Computed values

MACE-MPA-0 (machine-learned potential) run on tetragonal RuSrO₃ (space group No. 140), biaxial ε∥ = -0.8%, (100) plane finished: V/N = 12.5 Å³/atom; vs expt.: unstrained RuSrO3 (Pnma): volume = 12.08 Å³/atom (diffraction)
r2SCAN+D3(BJ) run on rhombohedral HgPbS₂ (space group No. 160), P = 4.5 GPa finished: V/N = 22.1 Å³/atom
GGA-PBEsol run on ferroelectric TaLiO₃ (space group No. 161) finished: V/N = 10.5 Å³/atom; vs expt.: volume = 10.57 Å³/atom (293 K, diffraction)
CHGNet 0.3.0 (machine-learned potential) run on HgCr2S4 (space group Fd-3m), +1.5% uniaxial strain along [001] finished: V/N = 19.8 Å³/atom
SevenNet-0 (machine-learned potential) run on rhombohedral Cd₃Mg₂LiO₈ (space group No. 160) finished: V/N = 13.2 Å³/atom
r²SCAN run on Ti2Te3 (space group P-31c), +0.8% uniaxial strain along [0001] finished: V/N = 25.4 Å³/atom
GGA-PBE run on orthorhombic GaNiSm (space group No. 62) finished: V/N = 18.8 Å³/atom
EAM (force field) run on Ti2Ag (space group I4/mmm), +1% biaxial strain in the (001) plane finished: V/N = 18.0 Å³/atom